Simulation summary

With r²SCAN, we obtain for a (110)-oriented Pd3Ag4 surface [Immm] a surface energy of 1.15 J m-2. With r²SCAN, we obtain for a neutral selenium vacancy in BiScSe [Pnma] a M_tot(with vacancy) − M_tot(pristine) of 0.00 Bohr magnetons. With r²SCAN, we obtain for Sr3Cd4Sn4 [Immm] a volumetric mass density of 6.31 g/cm^3, an energy above the convex hull of competing phases of -1 meV atom⁻¹, a cohesive energy Ec of 2.59 eV/atom and a Fermi-level density of states of 0.23 per eV per atom. With r2SCAN+rVV10, we obtain for Hg8Cd3CrTe12 [P1] an E_form of -0.23 eV/atom. With HSE06, we obtain for Cs2Ni(NO3)4 [P-1] a calculated band gap Eg of 4.95 eV. Calculations on a (011)-oriented BaLaGaO4 surface [P212121] with r2SCAN+rVV10 (remark: about 0.7 eV more on a face of like energy) yield a CBM depth below vacuum (semi-local functional) of 0.72 eV and an ionisation potential from a semi-local functional of 5.38 eV. Calculations on LuOI [P4/nmm] with optB86b-vdW yield an atomic volume of 22.7 Å^3/atom. Experiment gives it a volume of 22.80 Å³/atom (293 K, diffraction). Calculations on the (001) surface of Ba2Nb5O9 [P4/mmm] with PBEsol yield a surface energy of 1.06 J m-2. Calculations on the (001) surface of Ba2In7Ge [P-4m2] with r²SCAN (remark: on the first side of (001), N next to Ba, H to In) yield an E_ads(dissociated NH3, adjacent fragments, r2SCAN) of -0.14 eV. Calculations on Ba2RhGa [R3m] with r2SCAN+rVV10 yield a B0 of 20 GPa. With r2SCAN+rVV10, we obtain for Cu8GeS6 [Pmn21] an atomic volume of 15.5 Å^3/atom. Experiment gives it a volume of 16.14 Å³/atom (diffraction). Calculations on CdTeO4 [P2/c] with derived from HSE06, and from the study of doping limits (r2SCAN, against HSE06's band edges) yield a Fermi energy range ΔEF between the two doping limits of 2.14 eV. Calculations on Na2MnGeO4 [Pc] with r2SCAN+U yield a B0 of 73 GPa. Calculations on MgScAlO4 [R3m] with r²SCAN yield a B0 of 180 GPa. In the lab, MgScAlO4 (rhombohedral YbFe2O4-type layered, R-3m) shows a bulk modulus of 143 GPa (300 K, high-pressure synchrotron powder XRD). Calculations on ZnGa2GeN4 [Pmn21] with a search for surface states (r2SCAN) yield a calculated energy range of the band gap covered by surface states of 0.15 eV, a calculated intrusion of filled surface bands into the bulk gap of 0.12 eV and a calculated extent of unoccupied surface states into the band gap of 0.03 eV. Calculations on a (011)-oriented AgCuZnSiTe4 surface [Pc] with r²SCAN yield a surface energy of 0.24 J m-2.